According to SCAN, anglesite (PbSO4) has a V/N of 13.1 Å^3/atom.

As measured, Mo3Ga (Pm-3n) has a volume of 15.11 Å³/atom (300 K, diffraction). According to MACE-MPA-0 (a learned potential that was trained on PBE), at its own relaxed structure and not DFT's, A15 Mo3Ga has a V/N of 15.4 Å^3/atom.

When NaF (Fm-3m) is measured, the volume is 12.49 Å³/atom (341 K, diffraction). According to r²SCAN+D3, rock-salt NaF has a V/N of 11.9 Å^3/atom.

As measured, Cr1 O4 Pb1 (P21/c) has a volume of 14.67 Å³/atom (diffraction). At the HSE06 hybrid DFT level, Cr1 O4 Pb1 (space group #14) shows a V/N of 15.2 Å^3/atom.

In experiments on MnPtSn (F-43m), the volume is 20.47 Å³/atom (diffraction). According to AM05, C1b MnPtSn has a V/N of 19.1 Å^3/atom.

Experimentally, Be4B (P4/nmm) has a volume of 8.00 Å³/atom (diffraction). At the BEEF-vdW level, Be4B (space group P4/nmm) shows a V/N of 7.8 Å^3/atom.

When YTaO4 (P2/c) is measured, the volume is 12.25 Å³/atom (diffraction). At the SCAN level, M'-type YTaO4 shows a V/N of 12.2 Å^3/atom.

Measurements on InN (P63mc) find a volume of 15.39 Å³/atom (diffraction). At the B3LYP level, wurtzite InN (space group P63mc) shows a V/N of 16.0 Å^3/atom.

When NaBaP3O9 (P212121) is measured, the volume is 14.02 Å³/atom (diffraction). According to vdW-DF3-opt2, NaBaP3O9 (space group P212121) has a V/N of 13.9 Å^3/atom.

In the lab, VO (Fm-3m) shows a volume of 8.74 Å³/atom (diffraction). According to r²SCANh, rock-salt VO (space group Fm-3m) has a V/N of 9.8 Å^3/atom.

When TlInSe2 (I4/mcm) is measured, the volume is 27.90 Å³/atom (diffraction). At the rVV10 level, tetragonal TlInSe2 (space group I4/mcm) shows a V/N of 29.4 Å^3/atom.

Measurements on Cr2 O8 Sr3 (R-3m) find a volume of 13.89 Å³/atom (diffraction). At the B3LYP level, Cr2 O8 Sr3 (space group #166) shows a V/N of 14.3 Å^3/atom.

Experiment gives Ba2Cu3O4Cl2 (I4/mmm) a volume of 19.10 Å³/atom (diffraction). At the DFT-LDA level, Ba2Cu3O4Cl2 (space group I4/mmm) shows a V/N of 18.1 Å^3/atom.

As measured, Mn2 Ti1 (P63/mmc) has a volume of 13.38 Å³/atom (diffraction). At the DFT (PBE) level, Mn2 Ti1 (space group #194) shows a V/N of 12.6 Å^3/atom.

At the optB86b-vdW level, Ba4 O10 Ru3 (space group #64) shows a V/N of 14.6 Å^3/atom.

As measured, Cd1 Cu1 O6 Se2 (P21/c) has a volume of 14.13 Å³/atom (293 K, diffraction). According to optB86b-vdW, Cd1 Cu1 O6 Se2 (space group #14) has a V/N of 14.2 Å^3/atom.